Calculated properties

Compound & Space group & System & observed & Method & Remark & Result \\
\hline
Zn$_{5}$S$_{3}$Te$_{2}$ & Imm2, no. 44 & - & - & r2SCAN & - & CBM effective mass 0.16 m0 \\
BeCa$_{2}$O$_{3}$ & Imm2, no. 44 & - & - & LDA & doubtful & hole effective mass m$_{h}$* harmonically averaged over directions 5.218 m0 \\
chalcopyrite magnesium silicon nitride & - & (001)-plane biaxial strain: +3%, cell clamped out of plane & - & r2SCAN & - & avg. NN distance r$_{NN}$ 1.869 angstrom; minimum distance from Si to its nearest neighbors 1.774 angstrom; maximum first-shell Si–neighbour separation r$_{max}$ 1.774 angstrom \\
HgZnSeS & Cc, no. 9 & +2.4% [010] uniaxial strain & - & MACE-MPA-0 (machine-learned potential) & without LO-TO splitting & top zone-centre optical mode 267 cm^-1 \\
Pb4CdTe3Se2 & C2/m & - & - & LDA & - & formation energy from the elements -0.38 eV per atom \\
Cs2V2TeSSe4 & P1, #1 & - & - & r2SCAN & - & wavenumber of the lowest-lying optical phonon at the Brillouin zone centre (negative if imaginary) 32.66 cm^-1 \\
BaCu$_{4}$As$_{2}$ & Cmmm, no. 65 & - & BaCu4As2 (R-3m): volume 18.09 Å³/atom (diffraction) & HSE06 & - & average volume per atom 18.9 A^3/atom \\
Bi$_{2}$O$_{3}$ (bismuth oxide) & R$\bar{3}$c, no. 167 & - & Bi2O3 (β, tetragonal, P-421c): band gap 2.58 eV & r²SCAN+D4 & - & calculated minimum direct band gap 3.084 eV \\
Sn$_{5}$Ge$_{4}$Si & Imm2, no. 44 & P = 2 GPa & - & vdW-DF-C09 & - & average volume per atom 27.9 A^3/atom \\
RbNaGa2Si2 & P4mm & - & - & PBEsol & - & formation energy from the elements -0.03 eV per atom \\
Sr$_{3}$BrCl$_{5}$ & Amm2, no. 38 & - & - & HSE06 & - & calculated electronic band gap 6.24 eV \\
ZnS (zinc sulfide) & P3m1, no. 156 & (0001)-plane biaxial strain: +2.4%, cell clamped out of plane & unstrained ZnS (phase not stated): static permittivity 8.3 (bulk value) & r2SCAN & - & static relative permittivity 9.1 \\
Pd5Ge2Si3 & P4/mmm & on the lattice of Ru5Ge2Si3 & - & r²SCAN+rVV10 & - & average DOS within approximately ±0.2 eV of the Fermi level 0.281 states/eV per atom \\
Hf3TaCN3 & Pmmm & - & - & PBEsol & - & K$_{0}$ 292 GPa \\
inverse Heusler Mn$_{2}$NiGa & F$\bar{4}$3m, no. 216 & - & - & HSEsol & - & average DOS within approximately ±0.2 eV of the Fermi level 0.116 states/eV per atom; spin polarisation in the vicinity of the Fermi level 98.85 %; maximum spin magnetic moment on a single atom 4.245 μ_B \\
inverse Heusler Co$_{2}$NiGa & - & - & - & HSE06 & without LO-TO splitting & top zone-centre optical mode 275 cm^-1 \\
ZrTiPd & P4/mmm, no. 123 & - & - & r2SCAN & - & crystallographic density D$_{x}$ 7.545 g/cm3; avg. NN distance r$_{NN}$ 2.825 angstrom; unit cell dimension a 3.179 angstrom; lattice constant c 10.69 angstrom; average first-shell bond length around the Pd site 2.896 angstrom \\
HfAg$_{2}$Au & I4/mmm, no. 139 & - & - & WC & - & average DOS within approximately ±0.2 eV of the Fermi level 0.531 states/eV per atom; average Fermi velocity 4.705 10⁵ m/s \\
Hf$_{5}$BN$_{4}$ & I4/m, no. 87 & P = 6 GPa & - & PET-OMAD-S (machine-learned potential) & without LO-TO splitting & top zone-centre optical mode 687 cm^-1 \\
Ru$_{2}$Ni$_{3}$Ag & P4/mmm, no. 123 & - & - & PBEsol & - & average volume per atom 12.4 A^3/atom \\
TaRuAs & F$\bar{4}$3m, no. 216 & - & - & MGGAC & - & CBM effective mass 0.32 m0 \\
GaAlNP & R3m, no. 160 & P = 4 GPa & - & MACE-MPA-0 (machine-learned potential) & - & average volume per atom 15.2 A^3/atom \\
Al$_{2}$SeSH$_{2}$ & P1, no. 1 & - & - & MACE-MPA-0+D3(BJ) (machine-learned potential) & - & modulus of rigidity (Hill average) 9.13 GPa; E$_{Hill}$ 23.58 GPa; ω$_{max}$(Γ) of the simulation cell 4173 cm^-1; Voigt-Reuss-Hill Poisson ratio ν$_{VRH}$ 0.291 \\
Ba$_{3}$Ca & I4/mmm, no. 139 & constrained to the Ba$_{3}$Sr lattice & - & LDA & - & average DOS within approximately ±0.2 eV of the Fermi level 1.720 states/eV per atom; average Fermi velocity 2.357 10⁵ m/s \\